{"formula": "trirutile MgTa2O6", "case": "Ta(i)", "xc": "r2SCAN with HSE06 band edges", "(0/−1) acceptor level above the valence band [eV]": 3.98, "(0/−1) acceptor level below the conduction band [eV]": 0.43}
{"formula": "TiCoNiIr", "sg": "Pmmm", "case": "(001) surface, ending in CoNi over TiIr and, on the other side, ending in TiIr over CoNi", "xc": "r2SCAN", "average surface energy [J m-2]": 2.72, "average of the principal surface stresses (mean of both faces, tension positive) [N/m]": 3.1}
{"formula": "LaRuBN", "sg": "P4/nmm, #129", "case": "(100)-oriented surface, LaRuBN-terminated, with LaRuBN beneath", "xc": "r2SCAN", "E_surf [J m-2]": 1.84}
{"formula": "sphalerite ZnTe", "case": "Zn(i)", "xc": "HSE06", "(+2/+1) double donor level above the valence band [eV]": 1.14, "(+2/+1) double donor level below the conduction band [eV]": 1.18, "(+1/0) donor level above the valence band [eV]": 1.36, "(+1/0) donor level below the conduction band [eV]": 0.96}
{"formula": "AgMg2GaTe4", "sg": "I-42m, #121", "case": "Mg(Ga), in the growth environment that most promotes this defect", "xc": "r2SCAN+rVV10 with HSE06 band edges", "ΔE_f(q = 0) with the Fermi energy at the VBM [eV]": 1.14, "ΔE_f(q = -1) with the Fermi energy at the VBM [eV]": 1.25}
{"formula": "monoclinic ZrO2", "sg": "P21/c", "case": "Ca on Zr's site next to Hf on Zr's site", "xc": "HSE06", "binding energy for (Ca(Zr)–Hf(Zr))′′ formed from Ca(Zr)′′ + Hf(Zr)^× (energy released on pairing) [eV]": 0.02}
{"formula": "AgCuGa2O4", "sg": "P-6m2, #187", "case": "Si(Ga), in the growth environment that most promotes this defect", "xc": "r2SCAN with HSE06 band edges", "ΔE_f(q = +1) with the Fermi energy at the VBM [eV]": 0.50, "ΔE_f(q = 0) with the Fermi energy at the VBM [eV]": 2.08}
{"formula": "ordered Hg0.25Cd0.75Se", "sg": "P-43m, #215", "case": "Se(Cd)", "xc": "HSE06", "(+2/+1) double donor level above the valence band [eV]": 0.27, "(+2/+1) double donor level below the conduction band [eV]": 0.80, "(+1/0) donor level above the valence band [eV]": 0.43, "(+1/0) donor level below the conduction band [eV]": 0.64}
{"formula": "CaPd3V4O12", "sg": "R-3, #148", "xc": "r2SCAN+U", "volume per atom [Å^3/atom]": 10.2, "expt.": "CaPd3V4O12 (Im-3): volume 10.14 Å³/atom (300 K, diffraction)"}
{"formula": "GaN", "case": "migration of the B(Ga)–V(Ga) pair, wurtzite, triply negative", "xc": "CCSD(T) embedded in RPA+", "remark": "this method missed its lab check", "three-dimensional diffusion barrier [eV]": 2.21}
{"formula": "huanzalaite (MgWO4)", "case": "N(O), at (0.28, 0.39, 0.06), Wyckoff 4g, synthesis conditions most conducive to this defect", "xc": "r2SCAN with HSE06 band edges", "remark": "further charges may be stable", "defect formation enthalpy with the Fermi energy at midgap [eV]": 2.44}
{"formula": "Ba2In2O5", "sg": "Pmm2", "case": "(100) surface, ending in Ba2O2 over In2O3, from the bulk band edges", "xc": "r2SCAN", "electron affinity χ [eV]": 1.62}
{"formula": "full-Heusler Rh2MnGe", "case": "(111)-oriented surface, terminated by a half-occupied layer of Mn, with Rh beneath", "xc": "r2SCAN", "work function φ [eV]": 3.91}
{"formula": "HfS2", "sg": "R-3m, #166", "case": "S(i)", "xc": "HSE06", "(+2/0) transition level above the valence band [eV]": 0.53, "(+2/0) transition level below the conduction band [eV]": 1.29}
{"formula": "ordered ZnTe0.8S0.2", "sg": "Imm2, #44", "case": "V(Te), crystallographic site 4d, (x, y, z) = (0, 0.3, 0.29)", "xc": "r2SCAN+rVV10 with HSE06 band edges", "ZPL for capture of a valence-band hole (initial charge state -2) [eV]": 1.27, "relaxation energy E_rel (hole capture, initial charge -2) [eV]": 0.30, "mean energy of the phonons coupled to hole capture by a centre of charge -2 [meV]": 20, "lower bound on the electron–phonon coupling strength (Huang–Rhys S) for hole capture at defect charge -2": 15.5, "classical nonradiative hole-trapping barrier (defect charge -2 before capture) [eV]": 0.77, "E_em (radiative h⁺ capture, initial charge -2) [eV]": 0.97}
{"formula": "ordered In0.25Ga1.75O3", "sg": "P-1, #2", "case": "V(Ga), Wyckoff 2i, at 0.16 0.67 0.05 in direct coordinates", "xc": "r2SCAN with HSE06 band edges", "number of unpaired electrons in the +3 charge state": 0.00, "number of unpaired electrons in the +1 charge state": 2, "number of unpaired electrons in the 0 charge state": 1, "number of unpaired electrons in the -2 charge state": 1, "number of unpaired electrons in the -3 charge state": 0.00}